CoH₆La (R3̄m, #166), point defect Nd_La, 1 out of 4; PBEsol; unit-cell edge length a 4.467 Å; cell length c 10.97 Å; average nearest-neighbor distance at the 12-coordinate dopant site 2.422 Å; volume change per atom -1.625 %
B₂CaO₆Si (R3̄, #148), point defect S_O, 4.17% S doping; r2SCAN; unit-cell edge length a 4.667 Å; cell length c 15.65 Å; mean nearest-neighbor distance dNN of the dopant site 1.780 Å; volume change per atom 4.025 %
BPd₆Y₂ (Fm3̄m, #225); r2SCAN; unit-cell edge length a 8.352 Å
ordered AlP₀.₄Sb₀.₆ (R3m, #160); HSE06; unit-cell edge length a 4.162 Å; cell length c 51.17 Å; D_calc 3.647 g/cm^3; avg. NN distance rNN 2.490 Å; min. internuclear distance 2.374 Å
B₆CaCr₂ (Immm, #71), point defect Co_Cr, 1 out of 6; PBEsol; unit-cell edge length a 3.029 Å; unit-cell edge length b 6.465 Å; cell length c 8.237 Å; average nearest-neighbor distance at the 10-coordinate dopant site 2.156 Å; volume change per atom -0.501 %
Se₃Zr (P2₁/m, #11); r2SCAN+rVV10; unit-cell edge length a 5.439 Å; unit-cell edge length b 3.763 Å; cell length c 9.496 Å; vs lab value: a = 5.415, b = 3.753 Å (monoclinic quasi-1D Se3Zr, 300 K, powder XRD, on the paper's own axes)
ordered Sn₀.₆Ge₀.₄Se₂ (P3̄m1, #164), point defect Ga_Sn (site 2 of 2), 1 out of 9; rVV10; unit-cell edge length a 3.920 Å; cell length c 28.18 Å; average nearest-neighbor distance at the 6-coordinate dopant site 2.687 Å; volume change per atom -1.566 %
Al₂HfPd₃ (P3̄m1, #164); r2SCAN; unit-cell edge length a 4.451 Å; cell length c 10.93 Å; D_calc 9.769 g/cm^3; avg. NN distance rNN 2.651 Å; min. internuclear distance 2.554 Å